DFT results

At the GGA-PBE level, TaVS5 [No. 31] shows a mean atomic volume of 30.5 Å³/atom.
According to GGA-PBEsol, RuNiGeSi [No. 6] has a mean atomic volume of 13.3 Å³/atom.
According to MEAM (force field), Co2Cu3 [No. 166] (+0.5% (0001) biaxial strain) has a mean atomic volume of 11.7 Å³/atom.
According to PET-OMat-S (machine-learned potential), niobium mononitride (NbN) [No. 186] has a mean atomic volume of 13.4 Å³/atom. In the lab, NbN (Fm-3m) shows a volume of 10.50 Å³/atom (diffraction).
According to GGA-PBEsol, ScInO3 [No. 140] has a mean atomic volume of 12.6 Å³/atom.
At the GGA-PBEsol level, Sr2HfSnO6 [No. 123] (at 6 GPa) shows a mean atomic volume of 13.2 Å³/atom.
According to GGA-PBEsol, Sr2ZrSnO6 [I4/m] (+2% biaxial strain in the (110) plane) has a mean atomic volume of 13.8 Å³/atom.
According to revPBE, HfAu2 [No. 139] has a mean atomic volume of 19.0 Å³/atom.
According to SevenNet-l3i5 (machine-learned potential), ordered AgCl0.25I0.75 [No. 8] (at 0.5 GPa) has a mean atomic volume of 33.9 Å³/atom.
At the GGA-PBEsol level, Tl3AsSe2S [Cm] (+1.5% biaxial strain in the (001) plane) shows a mean atomic volume of 27.4 Å³/atom.
According to GGA-PBEsol, ScTaP2 [No. 187] (ordered, space group P-6m2, 30% unlike pairs) has a mean atomic volume of 16.7 Å³/atom.
At the GGA-PBE level, Fe4GeSi3 [R3] shows a mean atomic volume of 11.5 Å³/atom.
According to PET-OMat-S (machine-learned potential), Ni2Cu5 [No. 12] has a mean atomic volume of 11.4 Å³/atom.
At the GGA-PBE level, Ti4C3N [No. 166] (+1.5% (0001) biaxial strain) shows a mean atomic volume of 10.3 Å³/atom.
At the PET-MAD-S 1.6+D3(BJ) (machine-learned potential) level, Sn2S3Se [P3m1] shows a mean atomic volume of 23.8 Å³/atom.
At the GGA-PBEsol level, RhBi2 [P21/c] (+3% biaxial strain in the (001) plane) shows a mean atomic volume of 25.0 Å³/atom. Experimentally, unstrained RhBi2 (P21/c) has a volume of 24.14 Å³/atom (diffraction).
According to PET-OMAD-S+D3(BJ) (machine-learned potential), orthorhombic silver sulphate [No. 70] has a mean atomic volume of 13.0 Å³/atom. Experimentally, Ag2SO4 (Fddd) has a volume of 13.40 Å³/atom (diffraction).
At the PET-OMat-S (machine-learned potential) level, CrCo2Al [Fm-3m] (+0.8% biaxial strain in the (001) plane) shows a mean atomic volume of 11.7 Å³/atom.
At the GGA-PBEsol level, CuAl3 [No. 123] shows a mean atomic volume of 14.7 Å³/atom.
According to PBE+U, rutile ZnF2 [P42/mnm] has a mean atomic volume of 11.6 Å³/atom. In experiments on ZnF2 (P42/mnm), the volume is 11.56 Å³/atom (diffraction).
According to GGA-PBEsol, MgCdNF [No. 156] (-1.5% (0001) biaxial strain) has a mean atomic volume of 15.1 Å³/atom.
At the GGA-PBE level, La2FeAlO6 [No. 123] (remark: doubtful) shows a mean atomic volume of 11.2 Å³/atom.
At the MACE-MPA-0+D3(BJ) (machine-learned potential) level, Zr2GeSiO8 [No. 82] shows a mean atomic volume of 10.4 Å³/atom.
According to Stillinger-Weber (force field), HgTe [F-43m] has a mean atomic volume of 33.7 Å³/atom. As measured, it has a volume of 34.01 Å³/atom (diffraction).
According to MEAM (force field), Mn2FeCo [No. 99] (+0.75% (110) biaxial strain) has a mean atomic volume of 11.9 Å³/atom.
At the GGA-PBE level, Ge3Si7 [Cm] (+2% biaxial strain in the (100) plane) shows a mean atomic volume of 22.1 Å³/atom.
At the MACE-MPA-0 (machine-learned potential) level, HfMoN2 [No. 123] shows a mean atomic volume of 11.1 Å³/atom.
At the SevenNet-l3i5 (machine-learned potential) level, CaCdZnO3 [No. 156] shows a mean atomic volume of 15.8 Å³/atom.
According to GGA-PBE, Nb2MnRu5C2 [No. 127] has a mean atomic volume of 12.8 Å³/atom.
At the PET-OMat-S (machine-learned potential) level, ordered GaP0.5As0.5 [No. 156] shows a mean atomic volume of 22.3 Å³/atom.
At the PET-OMat-S (machine-learned potential) level, IrCo [No. 166] (remark: not the ground state) shows a mean atomic volume of 12.9 Å³/atom.
At the PET-MAD-S 1.6 (machine-learned potential) level, SrAl4 [No. 139] (-0.8% (100) biaxial strain) shows a mean atomic volume of 22.0 Å³/atom.